formula	space group	system	method	remark	WF [eV]	lab value
NbWMoS₆	Cm	two-dimensional crystal, number of layers: 2	rev-vdW-DF2	-	5.95	-
TaSn₃Se₈	-	two-dimensional crystal	r2SCAN+rVV10	-	5.66	-
VNbC₂(101̄0) slab	R3̄m	5.3 Å thick film	PBEsol	-	3.97	-
ZrTaC₂(110) slab	P4/mmm	4.6 Å thick film	r2SCAN	-	2.99	-
tetragonal rutile VO₂(001) slab	-	5.7 Å thick film	RPBE	-	4.76	VO2 (P21/c): work function = 4.81 eV
CuZn	-	(110) thin film, thickness: approx. 8 Å	rSCAN	-	4.77	-
B2 AlNi	Pm-3m	(110) surface, 16.4 Å film	PBE	-	4.78	work function = 4.81 eV (CsCl structure (B2), (110) face, photoemission low-energy cutoff)
hcp Ni(0001) slab	P6₃/mmc	12.3 Å thick film	PBE	-	5.07	Ni (Fm-3m): work function = 4.9 eV (approximate value, surface cleanliness uncertain)
C49 TiSi2	Cmcm	(001) surface, 8.8 Å film	PBE	-	4.49	TiSi2 (Fddd): work function = 4 eV
ZrSnS₂Se₂	P2/m	two-dimensional crystal, thickness 1 layer	PBE+D3(BJ)	doubtful	6.15	-
ordered WGe₀.₅Si₁.₅(110) slab	P4mm	6.9 Å thick film	r2SCAN	-	4.36	-
Pd(111) slab	-	9.0 Å thick film	RPBE	-	4.88	work function = 5.9 eV ((111) face)
NiCu₂(100) slab	Immm	5.0 Å thick film	PBE	-	4.52	-
Y₃Au₂(100) slab	P4/mbm	4.0 Å thick film	LDA	-	3.42	-
CoAu₃Cu₂Sn₆(101̄0) slab	P3̄m1	10.8 Å thick film	r2SCAN	-	4.38	-
PbSiGe2	R3m	(11-20) surface, 8.3 Å film	PBEsol	-	4.60	-
TiNiSi2	Pmn21	(100) surface, 9.5 Å film	PBEsol	-	4.36	-
CrMnTe₂(112̄0) slab	R3m	6.6 Å thick film	PBEsol	-	4.76	-
MgCuAl2	Cmcm	(001) surface, 3.5 Å film	PBEsol	-	4.11	-
ordered Ta₀.₅Nb₀.₅Se₄(110) slab	P422	12.5 Å thick film	PBEsol	-	4.04	-
B2 PdAl(110) slab	-	4.4 Å thick film	RPBE	-	4.66	-
CaCdPb	P-62m	(10-10) surface, 13.3 Å film	PBEsol	-	3.26	-
Hf₃SnSe₂S₆	C2/m	two-dimensional crystal, thickness 1 layer	PBE+D3(BJ)	-	6.21	-
3R-MoSSe	-	two-dimensional crystal, number of layers: 3	WC	doubtful	3.82	-
TiV₃O₈(001) slab	Immm	9.8 Å thick film	HSE06	doubtful: this k-mesh is coarse for a metal	6.25	-
ordered Hf₀.₅Ti₀.₅Si(010) slab	Pmc2₁	15.4 Å thick film	LDA	-	3.86	-
PdNiGeSi(010) slab	Pmc2₁	12.1 Å thick film	PBE	-	4.27	-
ordered Ga₀.₅Al₀.₅Te	-	neutral antisite Ga on the Te sublattice (next to 3 Ga) in a sheet, biaxial strain ε∥ = -0.8%, cell size 36 atoms	optB88-vdW	doubtful	4.67	-
PdNiGe2	Pmc21	(010) surface, 6.0 Å film	r2SCAN	-	4.25	-
TiMo3CN	Imm2	(010) surface, 8.5 Å film	PBEsol	-	4.12	-
NiGe	-	(100) thin film, about 8 Å thick, with silicon in place of the outermost germanium	PBEsol	-	4.86	-
ordered W₀.₅Mo₀.₅GeSi(010) slab	Amm2	7.0 Å thick film	PBE	-	4.32	-